Simulation summary

Within PET-OMAD-S (machine-learned potential), rock-salt PbSe [Fm-3m] (+2.4% biaxial strain in the (110) plane) (remark: without LO-TO splitting) is found to have a highest phonon wavenumber at q = 0 (without LO–TO splitting) of 54 cm^-1. When unstrained PbSe (Fm-3m) is measured, the zone-centre TO phonon is 44 cm⁻¹ (300 K).
C2Ti3 [No. 164] was studied in r²SCAN+SOC, where its cell volume per atom equals 12.1 A^3/atom.
Within PBEsol, CaHN [I4mm] is found to have a cell volume per atom of 11.5 A^3/atom.
Within r2SCAN, CNZr4 [No. 65] (-1% biaxial strain in the (010) plane) is found to have a N(E) within ~0.2 eV of EF of 0.559 states/eV per atom, an E_strain of 3.998 meV atom⁻¹ and a mean in-plane normal stress in the tension-positive convention of -3.871 GPa.
Within HSE06, Al2In3P4Sb [No. 44] is found to have a calculated energy band gap of 1.19 eV.
WC-type NNb (-3% biaxial strain in the (10-10) plane) was studied in mBEEF, where its N(E) within ~0.2 eV of EF equals 0.103 states/eV per atom, its E_strain equals 49.33 meV atom⁻¹ and its mean in-plane normal stress in the tension-positive convention equals -25.07 GPa.
Within r2SCAN, Hf2MnPt4V [No. 65] (on the lattice of Mo2MnVPt4) is found to have a frequency of the lowest Γ-point optical mode (negative values denote imaginary frequencies) of 85.79 cm^-1.
CuKTe [No. 194] was studied in PET-OMAD-S (machine-learned potential) (remark: without LO-TO splitting), where its highest phonon wavenumber at q = 0 (without LO–TO splitting) equals 187 cm^-1.
MgZnPbSnS4 [P2/m] was studied in BEEF-vdW, where its frequency of the lowest Γ-point optical mode (negative values denote imaginary frequencies) equals -52.51 cm^-1.
Within WC, Ag3HfNaSe4 [No. 215] is found to have a calculated Eg (direct) of 1.496 eV.
Within r2SCAN, D022 Al3Nb [No. 139] (-1.6% biaxial strain in the (110) plane) (remark: without LO-TO splitting) is found to have a highest phonon wavenumber at q = 0 (without LO–TO splitting) of 395 cm^-1.
Within PET-OMat-S (machine-learned potential), F6RuV [No. 148] is found to have a polycrystalline shear modulus in the Voigt-Reuss-Hill approximation of 27.51 GPa, a Hill Young's modulus EH of 63.56 GPa, a stiffness matrix element C11 of 61.55 GPa, a stiffness matrix element C12 of -6.83 GPa, a stiffness matrix element C13 of 29.36 GPa and a stiffness matrix element C33 of 80.51 GPa.
RuTi [No. 123] was studied in PBEsol+SOC, where its N(E) within ~0.4 eV of EF equals 0.295 states/eV per atom.
Within AM05, Ge2Ru2SrY [No. 99] (on the lattice of SrCaRu2Ge2) is found to have a N(E) within ~0.2 eV of EF of 0.696 states/eV per atom.
Within PBEsol, AgGaTi [No. 129] is found to have a room-temperature resistivity of 47.1 μΩ-cm.
AgCuF6 [No. 148] (-1.2% biaxial strain in the (11-20) plane) was studied in SevenNet-0 (machine-learned potential), where its cell volume per atom equals 14.5 A^3/atom.
Hf3CB2 [I4/mmm] was studied in SevenNet-l3i5 (machine-learned potential), where its formation enthalpy equals -0.62 eV per atom.
Tl2Ga2S3Te [P3m1] (at 1.5 GPa) was studied in HISS, where its calculated energy band gap equals 0.93 eV.
Within r2SCAN, InO4Rb2Tl [No. 10] (+2% biaxial strain in the (010) plane) is found to have a frequency of the lowest Γ-point optical mode (negative values denote imaginary frequencies) of 67.01 cm^-1, a mean high-frequency relative permittivity of 4.212 and a directionally averaged long-wavelength refractive index of 2.052.
Within PBEsol, TeV2 [No. 139] (remark: doubtful: two programs disagree under PBEsol) is found to have a c-axis Drude plasma frequency of 4.304 eV and a ρ × λ parallel to the c axis of 11.22 10⁻¹⁶ Ω m².
Within optB88-vdW, AuPt5 [No. 123] is found to have a N(E) within ~0.2 eV of EF of 1.585 states/eV per atom.
Within GW (G0W0@r²SCAN), Na3HF2 [Immm] is found to have a calculated energy band gap of 8.44 eV.
Cd2Sn2As2BiSb [C2] (+1.2% uniaxial strain along [100]) was studied in PBEsol, where its frequency of the lowest Γ-point optical mode (negative values denote imaginary frequencies) equals 30.14 cm^-1.
Within r²SCAN+D3(BJ)-ATM, NNbO2Sr [No. 99] (+4.5% shear strain between [100] and [001]) is found to have a static εr of 25.3.
Zr7In [Fm-3m] was studied in LDA, where its N(E) within ~0.2 eV of EF equals 1.412 states/eV per atom.
delafossite CuGaO2 [R-3m] was studied in LDA, where its calculated energy band gap equals 1.03 eV. Experimentally, it has a band gap of 2.55 eV (powder, optical absorption).
AsTa [No. 109] (+1% uniaxial strain along [001]) was studied in PBEsol, where its cell volume per atom equals 17.1 A^3/atom.
CsAg2I3 [Immm] was studied in HSE06, where its frequency of the lowest Γ-point optical mode (negative values denote imaginary frequencies) equals -34.50 cm^-1.
AsZn [No. 61] (-0.8% uniaxial strain along [010]) was studied in PBEsol, where its cell volume per atom equals 18.9 A^3/atom. When unstrained AsZn (Pbca) is measured, the volume is 19.46 Å³/atom (100 K, diffraction).
CaIn2O4 [Cmcm] (+1.5% biaxial strain in the (100) plane, other dimensions held) was studied in HSE06 (remark: without LO-TO splitting), where its highest phonon wavenumber at q = 0 (without LO–TO splitting) equals 608 cm^-1.
CdSe2TeZn2 [No. 36] was studied in r2SCAN, where its crystal density equals 5.534 g/cc, its nearest-neighbor distance averaged over all atoms equals 2.526 Å, its lattice constant a equals 12.75 Å, its cell parameter along the b axis equals 7.261 Å, its c equals 6.856 Å and its mean Zn-site bond distance (CN = 4) equals 2.510 Å.
scheelite O4SrW was studied in PBEsol, where its stiffness matrix element C44 equals 31.15 GPa, its highest zone-center phonon frequency of the computed cell equals 912.0 cm^-1, its Hill-averaged Poisson ratio equals 0.306, its longitudinal acoustic velocity (polycrystalline average) equals 4.220 km s⁻¹, its polycrystalline shear wave velocity equals 2.230 km s⁻¹ and its Debye temperature (elastic) equals 304.5 K.